Sc$_{8}$Cu$_{2}$In (C2/m) was studied in r2SCAN, where its elastic modulus c$_{46}$ equals -4.6 GPa. PbGa$_{2}$NpBr$_{8}$ (P2/m) was studied in r2SCAN+rVV10, where its mean atomic volume equals 34.8 Å³/atom. La$_{8}$In$_{2}$Bi (C2/m) was studied in r2SCAN, where its incompressibility equals 37 GPa. Within r2SCAN, potassium hydrogen phosphoramidate (P2$_{1}$/c) is found to have an incompressibility of 33 GPa. Ni$_{5}$AsSe$_{2}$ (I4/mmm) was studied in r2SCAN+rVV10, where its mean atomic volume equals 14.4 Å³/atom. Within r2SCAN, FeCoAl$_{12}$ (Amm2) is found to have a Fe 3d contribution to N(E$_{F}$) in states per eV per Fe atom of 0.82, a Co 3d contribution to N(E$_{F}$) in states per eV per Co atom of 0.55 and an Al 3p contribution to N(E$_{F}$) in states per eV per Al atom of 0.16. Within r2SCAN, Fe$_{3}$Pt$_{2}$ (P4/mmm) is found to have an abs. cross section per particle volume (small sphere in water, 400–700 nm) of 12 μm²/μm³ and an abs. cross section per particle volume (small sphere in water, 700–1350 nm) of 5.5 μm²/μm³. Within r2SCAN+U, Ba3NiOs2O9 (P-3m1) is found to have a nearest-neighbour Os–O distance of 1.93 Å, a nearest-neighbour Ni–O distance of 2.10 Å and a nearest-neighbour Ba–O distance of 2.82 Å. Within r2SCAN, HfGa (I41/amd) is found to have an enthalpy of formation of -0.60 eV atom⁻¹. Mn$_{2}$F$_{7}$ (P-1) was studied in r2SCAN+U+rVV10, where its elastic modulus c$_{44}$ equals 11.5 GPa, its elastic modulus c$_{55}$ equals 13.8 GPa, its elastic modulus c$_{66}$ equals 6.2 GPa, its elastic modulus c$_{14}$ equals -2.1 GPa, its elastic modulus c$_{15}$ equals 7.3 GPa and its elastic modulus c$_{16}$ equals 4.4 GPa. Within r2SCAN+SOC, Co4MnSe8 (F-43m) is found to have a Co orbital moment for magnetization along the a axis of 0.014 μ_B and a Mn orbital moment for magnetization along the a axis of 0.022 μ_B. Within r2SCAN+rVV10, Ba$_{3}$GdLuS$_{6}$ (R-3c) is found to have a density-of-states mass of conduction electrons of 3.2 m₀, an effective density of states at the conduction band edge at 300 K of 1.4e+20 cm⁻³, a spacing of the two lowest conduction bands in the spin channel of the CBM of 0.31 eV, an energy separation to the opposite-spin conduction band minimum of 0.24 eV, a hole effective mass of 2.2 m₀ and a DOS effective mass m*$_{DOS}$ (holes) of 2.3 m₀. Within r2SCAN, NbCo$_{3}$Al$_{2}$ (P4/mmm) is found to have a mean atomic volume of 12.5 Å³/atom. Ag$_{5}$Au$_{6}$In (Immm) was studied in r2SCAN, where its calculated energy band gap equals 0.00 eV. YBr4 (C2/m) was studied in HSE06, where its calculated direct gap E$_{g}$^dir equals 3.37 eV and its calculated E$_{gap}$ with SO coupling equals 3.25 eV. Within r2SCAN, MgAu$_{5}$Zn$_{2}$ (Fmm2) is found to have a lightness (L*) of 89, a CIELAB a* (+ red, − green) of 6, a CIE 1976 b* coordinate of 11 and a colour coordinate C* (CIELAB) of 12. Co$_{3}$Al$_{2}$Si$_{3}$O$_{12}$ garnet was studied in r2SCAN+U, where its average net Bader charge per Co atom equals 1.46 e, its average net Bader charge per Al atom equals 2.61 e, its average net Bader charge per Si atom equals 3.31 e and its average net Bader charge per O atom equals -1.63 e. Within r2SCAN, NH$_{4}$Ho(SO$_{4}$)$_{2}$·H$_{2}$O (P2$_{1}$/c) is found to have a zz component of the N electric-field-gradient tensor in its principal axis system of -0.94 ×10²¹ V/m², an asymmetry parameter of the electric field gradient at N of 0.59, a magnitude of the N quadrupole coupling constant of 0.465 MHz and a highest nuclear quadrupole resonance frequency of nitrogen of 0.418 MHz. Within r2SCAN+rVV10, C9H5BrO2 (P21) is found to have a mean atomic volume of 10.7 Å³/atom. As measured, it has a volume of 11.31 Å³/atom (193 K, diffraction). Within r2SCAN, HfNb$_{2}$Zn$_{6}$ (R-3m) is found to have a Hf 5d contribution to N(E$_{F}$) in states per eV per Hf atom of 0.73, a Nb 4d contribution to N(E$_{F}$) in states per eV per Nb atom of 0.90 and a Zn 3d contribution to N(E$_{F}$) in states per eV per Zn atom of 0.016. Within r2SCAN, Mg$_{2}$Rh$_{3}$Ga$_{5}$ (C2/c) is found to have a resistivity–mean free path product along the worst axis of 35.4 ×10⁻¹⁶ Ω m². Within r2SCAN, Y$_{2}$TiPt$_{4}$Al$_{3}$ (P-4m2) is found to have an Y 4d contribution to N(E$_{F}$) in states per eV per Y atom of 0.82, a Ti 3d contribution to N(E$_{F}$) in states per eV per Ti atom of 1.28, a Pt 5d contribution to N(E$_{F}$) in states per eV per Pt atom of 0.30 and an Al 3p contribution to N(E$_{F}$) in states per eV per Al atom of 0.47. Within r2SCAN, Li$_{2}$Mg$_{2}$NiPtIn$_{2}$ (P-4m2) is found to have a width of the hyperbolic frequency range of 0.00 eV and a ⟨ε$_{2}$^inter⟩ (800–2500 nm) of 16. Within r2SCAN, CaMg$_{6}$Zn$_{6}$ (P6/mmm) is found to have a shear modulus of 35.4 GPa, a Young modulus of 87.5 GPa, a negative ratio of transverse to axial strain of 0.24, a crystal density of 3.97 g cm⁻³, a modulus of hydrostatic compression of 55.0 GPa and a universal elastic anisotropy index of 0.10. Cs2KNp3O12 (R-3m) was studied in r2SCAN, where its mean atomic volume equals 18.9 Å³/atom. Within r2SCAN, LaMnSbO (P4/nmm) is found to have a shear modulus of 36.6 GPa, a Young modulus of 92.3 GPa, a negative ratio of transverse to axial strain of 0.26, a crystal density of 6.35 g cm⁻³, a modulus of hydrostatic compression of 63.4 GPa and a universal elastic anisotropy index of 0.33. Within r2SCAN, europium oxysulfate (C2/c) is found to have a zz component of the S electric-field-gradient tensor in its principal axis system of 0.81 ×10²¹ V/m², an asymmetry parameter of the electric field gradient at S of 0.02, a magnitude of the S quadrupole coupling constant of 1.35 MHz and a highest nuclear quadrupole resonance frequency of sulfur of 0.677 MHz. Hf$_{4}$NbSn$_{3}$ (I4/mcm) was studied in r2SCAN, where its N(E$_{F}$) including spin-orbit coupling equals 0.68 per eV per atom. Within HSE06, ErYO$_{2}$(OH)$_{2}$ (Pm) (remark: 4f levels left out) is found to have a calculated energy band gap of 5.74 eV. C12H10BiI3N2 (P-1) was studied in r2SCAN+rVV10, where its band gap pressure coefficient equals -111 meV/GPa, its calculated volume deformation potential of the band gap a$_{V}$ equals 1.23 eV, its calculated dE_g^dir/d ln V equals 1.13 eV and its modulus of hydrostatic compression equals 11.1 GPa. Y$_{11}$Co$_{4}$In$_{9}$ (Cmmm) was studied in r2SCAN, where its magnetization equals 0.073 T and its spin polarization at E$_{F}$ equals 6 %. SmCu₂Sn₂ (#129) was studied in r2SCAN, where its resistivity–mean free path product along the worst axis equals 23.8 ×10⁻¹⁶ Ω m².